First-principles data

Q: What does PBEsol give for Sc2Pd3Au4 in C2/m, monoclinic?
A: The density of states within about 0.2 eV of the Fermi energy is 0.500 states/eV per atom.

Task: estimate the LDA result for the Ir2Sn3(010) surface in C2/c, monoclinic (thickness t = 6.0 Å).
Answer: density of states within about 0.2 eV of the Fermi energy 0.436 states/eV per atom

Q: What does AM05 give for a film with its surfaces parallel to the (110) planes of SrCa2Al (thickness: approx. 8 Å, indexing: ordered cell, substitution: Sc for outermost Ca)?
A: The density of states within about 0.2 eV of the Fermi energy is 1.419 states/eV per atom.

Q: What does r2SCAN give for the Co3Zn(10-10) surface in R-3m, rhombohedral (thickness t = 6.5 Å)?
A: The density of states within about 0.2 eV of the Fermi energy is 0.639 states/eV per atom, the spin polarization P close to the Fermi level is -55.80 % and the maximum local spin moment is 2.090 Bohr magnetons.

Q: What does PBEsol give for the YbAuIn(10-10) surface in P-62m, hexagonal (thickness t = 13.5 Å) (remark: doubtful)?
A: The density of states within about 0.2 eV of the Fermi energy is 1.725 states/eV per atom.

Task: estimate the HSE06+D3(BJ) result for NiI3 in R-3, rhombohedral (remark: doubtful: the cells may differ in a second way, such as a distortion that only some of them made, so their differences needn't come from the stated change).
Answer: density of states within about 0.2 eV of the Fermi energy 0.540 states/eV per atom

Task: estimate the r2SCAN result for L12 MnPt3 in Pm-3m, cubic.
Answer: density of states within about 0.2 eV of the Fermi energy 0.680 states/eV per atom, Fermi-surface average of v_F 4.900 10⁵ m/s, spin polarization P close to the Fermi level 22.61 % and maximum local spin moment 4.006 Bohr magnetons
Experimentally, it has an ordered moment of 3.6 μB (for Mn, 77 K, neutron diffraction with magnetization).

Q: What does HSE06 give for the (11-20) surface of BaRhPd2Ga4 in R-3m (10.6 Å film)?
A: The density of states within about 0.2 eV of the Fermi energy is 0.499 states/eV per atom.